First-principles data

formula & symmetry & case & functional & remark & mean atomic volume [A^3/atom] & experiment \\
\hline
ScIrSi$_{3}$ & I4mm & - & DFT-PBEsol & - & 16 & - \\
NbMo2Al & P4/mmm & - & SevenNet-0 (machine-learned potential) & doubtful: it relaxed to a cell whose proportions differ from the given one's by over 8% & 16 & - \\
CsNaS & P4/nmm & at 1 GPa & DFT-PBEsol & - & 28 & CsNaS (P4/nmm) at ambient pressure: volume = 30.43 Å³/atom (diffraction) \\
NaAlSi & P4/nmm & - & DFT (LDA) & - & 20 & volume = 21.03 Å³/atom (diffraction) \\
SrMgO$_{2}$ & P4/mmm & - & SevenNet-l3i5+D3(BJ) (machine-learned potential) & - & 14 & - \\
CaAl$_{2}$Si$_{2}$ & P-3m1 & - & DFT-PBEsol & - & 21 & volume = 21.11 Å³/atom (diffraction) \\
gallium antimonide & - & under 8 GPa pressure & r2SCAN+D4 & - & 25 & - \\
Pb$_{4}$TeSe$_{3}$ & Pm-3m & - & GFN1-xTB (tight binding) & - & 27 & - \\
BaAlGeH & P3m1 & -2% biaxial strain in the (0001) plane & DFT (r2SCAN) & - & 21 & unstrained BaAlGeH (P3m1): volume = 21.32 Å³/atom (300 K, diffraction) \\
CaZn$_{2}$P$_{2}$ & P-3m1 & - & DFT-PBEsol & - & 18 & volume = 19.31 Å³/atom (diffraction) \\
GaAlSb$_{2}$ & P-4m2 & biaxially strained by +2.4% in the (001) plane & PET-OMAD-S (machine-learned potential) & - & 30 & - \\
antifluorite rubidium sulfide & - & - & DFT (LDA) & - & 35 & volume = 37.31 Å³/atom (diffraction) \\